1. BaCdSn (Imm2): rev-vdW-DF2 calculated E_g 0.0 eV
2. CdZnAs₂P₂ (P1, no. 1): DFT-HSE06 calculated E_g 1.3 eV
3. gamma-MoC (P-6m2), +2% biaxial strain in the (0001) plane, other dimensions held: DFT-r2SCAN calculated E_g 0.0 eV [measured: unstrained MoC (phase not stated): band gap 0 eV (a metal, no gap)]
4. 2H delafossite silver aluminium oxide, +3% uniaxial strain along [0001]: WC calculated E_g 1.2 eV [measured: AgAlO2 (Pna21): optical gap 2.8 eV (give or take 0.1, at an unstated temperature, by diffuse reflectance, on a powder)]